CaSrZrSnO6 in P4/mmm by DFT-PBEsol → crystallographic density D_x 5.294 g/cm3, mean nearest-neighbour (NN) spacing 2.197 Å, unit-cell parameter a 4.089 Å, cell length c 16.27 Å, Ca-site bond length averaged over the 12 nearest neighbours 2.873 Å
spinel magnesium scandium selenide in Fd-3m by DFT-PBE → crystallographic density D_x 4.040 g/cm3, mean nearest-neighbour (NN) spacing 2.622 Å, unit-cell parameter a 11.22 Å, Sc-site bond length averaged over the 6 nearest neighbours 2.721 Å; vs measured: a = 11.128 Å (powder X-ray diffraction)
RbPbI2Br in P4/mmm by DFT-PBEsol → crystallographic density D_x 4.535 g/cm3, mean nearest-neighbour (NN) spacing 3.278 Å, unit-cell parameter a 6.267 Å, cell length c 5.840 Å, shortest distance between lead and a neighbouring atom 2.920 Å
Ge2CO6 in C2 by DFT-PBEsol → crystallographic density D_x 4.197 g/cm3, mean nearest-neighbour (NN) spacing 1.547 Å, unit-cell parameter a 7.688 Å, unit-cell edge length b 4.941 Å, cell length c 5.276 Å, lattice parameter β (conventional cell) 90.23 degrees
Al3InGa2N6 (aluminum indium gallium nitride) in P3m1 by DFT-PBEsol → crystallographic density D_x 5.020 g/cm3, mean nearest-neighbour (NN) spacing 1.926 Å, unit-cell parameter a 3.201 Å, cell length c 15.63 Å, Al-site bond length averaged over the 4 nearest neighbours 1.923 Å
O2-lithium cobaltate by DFT-PBEsol → crystallographic density D_x 5.098 g/cm3, mean nearest-neighbour (NN) spacing 1.942 Å, unit-cell parameter a 2.801 Å, cell length c 9.381 Å, shortest distance between cobalt and a neighbouring atom 1.906 Å; vs measured: a = 2.806, c = 9.52 Å (O2); LiCoO2 (layered, R-3m): density 5.1 g/cm³ (theoretical density)
B20 cobalt monosilicide by DFT-PBEsol → crystallographic density D_x 6.790 g/cm3, mean nearest-neighbour (NN) spacing 2.305 Å, unit-cell parameter a 4.399 Å, Co-site bond length averaged over the 13 nearest neighbours 2.518 Å; vs measured: density 6.65 g/cm³ (cubic), a = 4.443 Å (FeSi type (B20))
Sb2ScAlO6 in C2/m by DFT-PBEsol → crystallographic density D_x 5.500 g/cm3, mean nearest-neighbour (NN) spacing 1.953 Å, unit-cell parameter a 6.035 Å, unit-cell edge length b 5.423 Å, cell length c 7.593 Å, lattice parameter β (conventional cell) 91.48 degrees